DFT results

compound	symmetry	system	theory	remark	result	measured
monoclinic NaLaScNbO6	C2/m	barium replacing lanthanum, 1 in 4	PBE	doubtful: it includes the strain energy of another functional's geometry	substitution energy E_sub 3.7 eV	-
W2S3Se	P3m1	neutral F interstitial, 24-atom cell	GFN1-xTB (tight binding)	-	theoretical maximum gap around the Fermi energy 1.467 eV; theoretical ε(lowest unoccupied) − ε(highest occupied) 0.000 eV	-
rhombohedral KRbSn2O3	R-3m	neutral missing tin atom, 28-atom cell	LDA	-	maximum local spin moment 0.002 Bohr magnetons	-
monoclinic ordered LaIn4.5Ga1.5	Cm	-	LDA	-	theoretical E_gap 0.0 eV	-
rutile (TiO2)	-	-	PBE	doubtful: it includes the strain energy of another functional's geometry	E_form -3.0 eV/atom	formation enthalpy -944 kJ/mol (rutile, 298 K)
Sb2O3	P21/c	-	B3LYP	-	theoretical E_gap 4.0 eV	Sb2O3 (Fd-3m): optical gap 4.0 eV (roughly, for indirect transitions, at an unstated temperature, by optical measurements)
hexagonal Al2CO	P-6m2	(11-20) facet, 8.6 Å film	LDA	-	nearest-neighbor distance averaged over all atoms 1.920 Å; film thickness measured between the outermost atomic centers 7.101 Å; minimum nearest-neighbour distance 1.870 Å	-
monoclinic AlPO4	P21	(001) facet, 4.5 Å film	HSE06	-	ionization potential (IP) 9.6 eV	-